Calculated properties

With PBE+U, we obtain for Ba4VRuO8 [#123] a largest spin moment on one atom of 0.980 μB.
With HSE06 hybrid DFT, we obtain for SrTi2HfO6 [#155] (under 3 GPa pressure) a largest spin moment on one atom of 0.620 μB.
With PBE+U, we obtain for Gd3CoNi [#12] a largest spin moment on one atom of 7.080 μB.
Calculations on CsCrP2Te7 [#5] with PW91 yield a largest spin moment on one atom of 2.676 μB.
Calculations on SbFeO3 [R3m] with DFT (PBEsol) (remark: not the ground state) yield a largest spin moment on one atom of 2.941 μB.
With PBE+U, we obtain for NaCdNi2F7 [#74] a largest spin moment on one atom of 1.840 μB.
Calculations on MoReTe4 [P-6m2] with r2SCAN+rVV10 (remark: doubtful) yield a largest spin moment on one atom of 1.004 μB.
Calculations on CuAlCr4S8 [#216] with DFT (PBEsol) yield a largest spin moment on one atom of 2.950 μB. In the lab, it shows an ordered moment of 2.2 μB (for Cr, 2 K, powder neutron diffraction).
Calculations on Ni2PbSnO7 [#46] with PBE+U yield a largest spin moment on one atom of 1.390 μB.
With DFT (PBEsol), we obtain for NdFeNi4 [#187] (under 8 GPa pressure) a largest spin moment on one atom of 2.772 μB.
With DFT (PBE), we obtain for Li2MnV3O8 [#160] (ε_[0001] = -1.5%, uniaxial) a largest spin moment on one atom of 4.114 μB, an energy relative to the unstrained cell of 1.293 meV/atom and a uniaxial stress, positive in tension of -2.390 GPa.
With DFT (PBE), we obtain for Tl4VSnF12 [P-3m1] a largest spin moment on one atom of 0.935 μB.